Fe2SiO4 (R3m) by a test of r2SCAN's magnetic order (no splitting calculated) (remark: not an altermagnet) -> mean AM spin splitting at the HSE06 level 0.000 eV
Ag2NbSbO6 (C2) by r2SCAN meta-GGA -> density ρ 5.51 g/cm³, decomposition energy ΔEd (compound minus competing phases) 90 meV/atom, cohesive energy per atom 4.71 eV per atom
MgIn2SnP4 (I-42m) by r2SCAN+rVV10 -> net magnetic moment μ 0.00 μB/atom
YW4B (Pmmn), compare: mixture by BEEF-vdW -> BEEF-vdW formation energy -0.126 eV per atom, BEEF-vdW ensemble standard deviation of the formation energy 0.020 eV per atom, uncertainty in the energy above the competing-phase mixture 6 meV/atom, fraction of ensemble samples in which its formation from the competing phases is energetically favourable 0.00 %
ScFe (P21/m) by r2SCAN meta-GGA (remark: the magnetic order is undecided) -> maximum local moment m_max 2.49 μB, μ_0M_s 0.49 T, magnitude of the spin polarization at the Fermi level 13 %, E(lowest non-FM order) − E(FM) 2 meV per magnetic atom
Ra3SrSi2O8 (P-3m1) by HSE06 hybrid DFT -> calculated smallest direct band-gap energy Eg,dir 5.63 eV
Mn2FeO6 (P-31m) by r2SCAN+U+rVV10 -> net magnetic moment μ 0.89 μB/atom
Zr3Nb2Ge3 (P63/mcm) by r2SCAN meta-GGA -> bulk resistivity times mean free path, ρ0λ 24.2 10⁻¹⁶ Ω m², ρλ figure of merit along the optimum axis 17.0 10⁻¹⁶ Ω m², (ρλ)_max (worst axis) 30.7 10⁻¹⁶ Ω m², spin polarization of the current (negative for minority spin) 0.00 %
CaCd2P2 (P-3m1) by HSE06 hybrid DFT -> calculated smallest direct band-gap energy Eg,dir 1.61 eV, calculated band-gap energy (incl. SOC) 1.58 eV; vs experiment: band gap = 1.58 eV (powder, photoluminescence)
V3MoO6 (Ia-3) by r2SCAN+U, by a search for non-collinear orders -> net magnetic moment (non-collinear calculation) 0.00 μB per formula unit
CuSc2Te2F4 (P4mm) by r2SCAN+rVV10 -> density ρ 4.45 g/cm³, decomposition energy ΔEd (compound minus competing phases) 44 meV/atom, cohesive energy per atom 5.12 eV per atom, total DOS at the Fermi energy 0.15 per eV per atom
Co3Ni4 (Immm) by r2SCAN meta-GGA -> E_form -0.01 eV per atom
CuNi4O5 (C2/m) by r2SCAN+U -> modulus of rigidity 93 GPa, Young modulus 242 GPa
TiFeCoGe (F-43m) by r2SCAN meta-GGA -> maximum local moment m_max 1.45 μB, μ_0M_s 0.00 T, magnitude of the spin polarization at the Fermi level 0.00 %, E(lowest non-FM order) − E(FM) -64 meV per magnetic atom
NbAs2 (C2/m) by r2SCAN meta-GGA -> net magnetic moment μ 0.00 μB/atom
AgAlO2 (P63/mmc) by DD-r2SCANH with spin-orbit coupling -> bandgap difference (lowest direct − fundamental, DD-r2SCANH) 1.22 eV
YCoGaTe5 (P4/nmm) by r2SCAN+rVV10 -> E_form -0.44 eV per atom
BaHgGe2O6 (P-1) by r2SCAN meta-GGA -> E_form -1.86 eV per atom
SrFe2O5 (Pbam) by r2SCAN+U -> E_form -1.79 eV per atom
BiWO4 (Pna21) by r2SCAN+U -> density ρ 9.17 g/cm³, decomposition energy ΔEd (compound minus competing phases) 38 meV/atom
YGa2 (P6/mmm) by r2SCAN meta-GGA -> E_form -0.77 eV per atom; vs experiment: formation enthalpy = -204.3 kJ/mol (powder, high-temperature direct synthesis calorimetry)
Mo3C2 (Pmn21), no spin by r2SCAN meta-GGA -> modulus of rigidity 163 GPa, Young modulus 417 GPa
La2MoO6 (Ccce) by r2SCAN meta-GGA -> density ρ 5.78 g/cm³, decomposition energy ΔEd (compound minus competing phases) -56 meV/atom, cohesive energy per atom 6.57 eV per atom
BePtSe3 (P3m1) by r2SCAN+rVV10 -> density ρ 7.49 g/cm³, cohesive energy per atom 4.22 eV per atom, total DOS at the Fermi energy 0.239 per eV per atom
Ni3CdZn4 (312) surface (I-42m), no spin by r2SCAN+rVV10 (remark: perhaps lowered by a distortion) -> E_surf 0.32 J/m^2
Sn3BN5 (Pnma) by r2SCAN meta-GGA -> V/N 11.5 Å3/atom
ZnCr2ZrSe6 (Cm) by r2SCAN+rVV10 -> net magnetic moment μ 0.00 μB/atom
K2Ba6Cr2ZrTiRu4O24 (C2/m) by r2SCAN, by a search for non-collinear orders -> net magnetic moment (non-collinear calculation) 3.51 μB per formula unit
VPdAu (Imm2), double counting: fixed, bands: r2scan, kelvin: 600 by r2SCAN+DMFT at 600 K with a fixed double counting, paramagnetic -> PM-state E_gap (DMFT) 0.0 eV, maximum persistent local moment μ_loc (one Cartesian component, paramagnetic DMFT) 1.06 μB, maximum instantaneous local moment along a single axis (DMFT) 2.24 μB
CaLaPtAuAs2 (Pmma) by r2SCAN meta-GGA -> density ρ 8.84 g/cm³, decomposition energy ΔEd (compound minus competing phases) 22 meV/atom, cohesive energy per atom 4.69 eV per atom, total DOS at the Fermi energy 0.11 per eV per atom
SrCdI4 (Cmcm) by r2SCAN meta-GGA -> V/N 45.8 Å3/atom
Mn3FeIr2 (Amm2) by r2SCAN meta-GGA -> density ρ 12.36 g/cm³, cohesive energy per atom 5.07 eV per atom, total DOS at the Fermi energy 0.516 per eV per atom